Simulation summary

HSEsol gives Zr$_{2}$AlC (space group R$\bar{3}$m) (at the lattice parameters of Zr$_{2}$GaC) a calculated bandgap of 0.0 eV.

HSE03 gives thortveitite-type Sc2Ge2O7 (space group C2/m) a calculated bandgap of 6.1 eV.

optB86b-vdW predicts that V$_{5}$Ga (space group Cmmm) (at the lattice parameters of V$_{5}$Si) has a calculated bandgap of 0.0 eV.

vdW-DF3-opt1 predicts that Ta2Ni (space group Fmmm) has a calculated bandgap of 0.0 eV. Experiment gives Ta2Ni (C16, I4/mcm) a band gap of 0 eV (a metal, no gap).

r2SCAN gives LaAgSn (space group P6$_{3}$mc) a calculated bandgap of 0.0 eV.

HSEsol gives CsK2ScP2O8 (space group P-3m1) a calculated bandgap of 6.2 eV.

GW (G0W0 from PBE) gives Ca$_{2}$PbBr$_{6}$ (space group C2/m) (+2.4% (001) biaxial strain, out-of-plane dimension fixed) a calculated bandgap of 5.0 eV.

DD-r2SCANH gives BiNbO4 (space group Cmc21) a calculated bandgap of 4.0 eV. Experiment gives BiNbO4 (Pnna) a band gap of 3.08 eV (powder, diffuse reflectance).

LDA gives scandium aluminate (space group R3c) a calculated bandgap of 4.8 eV.

HSE06 gives Ca3Mg (space group P-6m2) a calculated bandgap of 0.0 eV.

PBE0 predicts that HgSiF6 (space group R-3) has a calculated bandgap of 6.1 eV.

r2SCAN predicts that MgAg2GeSe4 (space group I-42m) (on the lattice of MgAg2SnSe4) has a calculated bandgap of 0.5 eV.

HISS gives Cu$_{7}$Co (space group Fm$\bar{3}$m) (at the lattice parameters of Rh$_{7}$Co) a calculated bandgap of 0.0 eV.

PBEsol gives MnSnAl (space group P42/mmc) a calculated bandgap of 0.0 eV.

HSE06 predicts that Sr$_{2}$HgO$_{3}$ (space group I4/mmm) (remark: doubtful: two programs disagree under PBEsol) has a calculated bandgap of 1.4 eV.

HSE06 predicts that Au2PdIn (space group I4/mmm) has a calculated bandgap of 0.0 eV.

LDA predicts that ordered In$_{0.5}$Al$_{0.5}$S (space group Cm) has a calculated bandgap of 0.9 eV.

HSE06 predicts that silicon (space group C2/m) has a calculated bandgap of 0.8 eV. When Si (phase not stated) is measured, the band gap is 1.12 eV (near room temperature).

SCAN+rVV10 predicts that ordered Sr$_{0.75}$Ca$_{0.25}$Se (space group Cmmm) has a calculated bandgap of 2.5 eV.

PBEsol+D3(BJ) predicts that Sn$_{3}$S$_{4}$Se$_{2}$ (space group C2/m) has a calculated bandgap of 0.8 eV.

LDA predicts that HfMo$_{3}$Se$_{2}$Te$_{6}$ (space group P3m1) has a calculated bandgap of 0.0 eV.

HSE06 predicts that Ga$_{7}$NP$_{6}$ (space group R3m) has a calculated bandgap of 0.4 eV.

HSEsol predicts that Ni2Si3 (space group P63/mmc) has a calculated bandgap of 0.0 eV.

r2SCAN-L predicts that MgZr$_{3}$Ti$_{2}$ (space group P4/mmm) has a calculated bandgap of 0.0 eV.